DFT results

r2SCAN+rVV10 gives a (100)-oriented surface of orthorhombic Al2Ba3Si2 in Immm (8.5 Å thick layer) an electronic DOS in a window of about ±0.2 eV centered on the Fermi energy of 0.790 states/eV per atom. DFT-PBE gives a (11-20)-oriented surface of rhombohedral RuBiO3 in R3c (8.7 Å thick layer) a mean nearest-neighbour (NN) spacing of 2.057 Å, a separation of the film's two opposite outermost atomic planes of 7.679 Å and a shortest interatomic distance of 1.913 Å. DFT-r2SCAN predicts that neutral antisite Si on the Co sublattice in rhombohedral NiCoSi4 in R-3m (simulation box of 24 atoms) has a mean outward relaxation of the nearest neighbours around the defect of 0.110 Å and a largest displacement of a host atom of 0.117 Å. PET-OMat-S (machine-learned potential) predicts that a Pb-on-Sn substitution (8-fold site) in shandite Sn2Ni3S2 (on 1 of 8 sublattice sites) has a substitution energy E_sub of 0.25 eV. DFT-PBE predicts that the (110) surface of L10 NiZn in P4/mmm (3.8 Å film) has a workfunction of 4.37 eV. DFT (LDA) gives a neutral Ga vacancy in LiCuGa2S4 in I-42m (32-atom cell) (remark: doubtful) a net spin magnetization integrated over the cell of 0.443 Bohr magnetons and a highest spin magnetic moment among all atomic sites of 0.044 Bohr magnetons. HSE06@PBE gives a two-dimensional structure of 3R-molybdenum ditelluride in R3m (3 layers thick) a calculated direct gap Eg,dir of 1.448 eV. As measured, MoTe2 (P63/mmc) has a smallest direct gap of 1.06 eV (roughly, as the A exciton's energy, at an unstated temperature, by spectroscopic ellipsometry, on exfoliated multilayer flakes). DFT-PBE gives a (010)-oriented surface of monoclinic MoVGe4 in P21/m (6.9 Å thick layer) a γ_surf of 1.60 J m⁻².